Simulation summary

With hybrid DFT (HSE06), we obtain for Cs₂ZnCdAs₂ [P4̄m2, no. 115] a lattice constant a of 4.554 Å, a unit-cell edge length c of 8.932 Å, a density ρ of 5.319 g cm⁻³ and a mean nearest-neighbour distance of 3.012 Å. Experiment gives SbF3 (Ama2) a = 7.26, b = 7.46, c = 4.95 Å (diffraction, on the paper's own axes) and a density of 4.379 g/cm³ (orthorhombic, 294 K). Calculations on SbF₃ [Ama2, no. 40] with HSE06+D3 yield a lattice constant a of 7.072 Å, a density ρ of 4.497 g cm⁻³ and a mean nearest-neighbour distance of 1.967 Å.